Calculated properties

BiSb3Te6 (space group Pm) was studied in PBE0@PBE (remark: doubtful: the k-mesh, or the interpolation on it, may be too coarse), where its calculated band gap equals 1.2 eV. Experiment gives BiSb3Te6 (alloy, R-3m) a band gap of 0.17 eV (FTIR absorption edge). Within hybrid DFT (HSE06), the (001) LaPt2Ge surface (space group Pnma) (8.8-Å-thick slab) is found to have a calculated band gap of 0.0 eV. Within hybrid DFT (HSE06), Y3ZnGa2 (space group P-3m1) is found to have a calculated band gap of 0.0 eV. Within hybrid DFT (HSE06), Tb2B2C3 (space group Cmmm) is found to have a calculated band gap of 0.0 eV. Within r²SCAN0, Mg2Ge2PSb2As (space group C2) is found to have a calculated band gap of 1.9 eV. the (110) PtAuAg2 surface (space group Pmm2) (9.2-Å-thick slab) was studied in hybrid DFT (HSE06), where its calculated band gap equals 0.0 eV. Within DFT-PBEsol, Li12BiSb3 (space group Imm2) is found to have a calculated band gap of 0.4 eV. Within hybrid DFT (HSE06), the (11-20) SrGaSiH surface (space group P3m1) (4.2-Å-thick slab) is found to have a calculated band gap of 1.1 eV. the (010) CuMoO4-III surface (9.7-Å-thick slab) was studied in DFT-PBEsol (remark: not the ground state; doubtful: the gap is so narrow that the bands may be crossed or inverted), where its calculated band gap equals 0.1 eV. the (10-10) HfZr2C3 surface (space group P-3m1) (5.7-Å-thick slab) was studied in hybrid DFT (HSE06), where its calculated band gap equals 0.0 eV. the (11-20) V4AlC2P surface (space group P-6m2) (4.4-Å-thick slab) was studied in hybrid DFT (HSE06), where its calculated band gap equals 0.0 eV. Ir3B2 (space group Fdd2) was studied in BEEF-vdW, where its calculated band gap equals 0.0 eV. Within DFT (r2SCAN), the (100) Co2NiCu surface (space group I-4m2) (7.0-Å-thick slab) is found to have a calculated band gap of 0.0 eV. Within DFT-PBEsol, the (11-20) YHfPt4Ga2 surface (space group P-6m2) (4.3-Å-thick slab) is found to have a calculated band gap of 0.0 eV. the (11-20) Ca2NiCu surface (space group R3m) (4.0-Å-thick slab) was studied in WC, where its calculated band gap equals 0.0 eV. Within HSE12s, the (10-10) ZrTaAlC surface (space group P6_3mc) (10.9-Å-thick slab) is found to have a calculated band gap of 0.0 eV. the (110) MgY5Sc4 surface (space group P4/mmm) (9.7-Å-thick slab) was studied in HSEsol, where its calculated band gap equals 0.0 eV. Y5SnSe4 (space group I4/m) was studied in DFT-PBEsol, where its calculated band gap equals 0.0 eV. Within HISS+SOC, Ba4Sr8MgIn3 (space group I4mm) is found to have a calculated band gap of 0.0 eV. WSnS4 (space group C2/m) was studied in r²SCAN+rVV10, where its calculated band gap equals 0.0 eV. The (100) surface of HfWS4 (space group P21) (11.3 Å film) was studied in hybrid DFT (HSE06) (remark: doubtful: the gap is so narrow that the bands may be crossed or inverted), where its calculated band gap equals 0.1 eV. the (110) HfPdCuGa surface (space group F-43m) (8.8-Å-thick slab) was studied in hybrid DFT (HSE06), where its calculated band gap equals 0.0 eV. SnS (space group P212121) was studied in HISS, where its calculated band gap equals 1.8 eV. In experiments on SnS (orthorhombic (GeS-type, Pnma)), the band gap is 1.16 eV (single crystal, 20 K, x-polarised optical absorption). MnSi2 (space group I4/mmm) was studied in LDA (VWN), where its calculated band gap equals 0.0 eV.